Simulation summary

PET-OMAD-S (machine-learned potential) run on InSc2Y3P6 (space group P3m1, #156) finished: V/N = 20.5 Å³ per atom
SCAN run on antifluorite rubidium selenide, under 4 GPa pressure finished: V/N = 36.2 Å³ per atom [expt.: Rb2Se (Fm-3m) at ambient pressure: volume = 42.97 Å³/atom (diffraction)]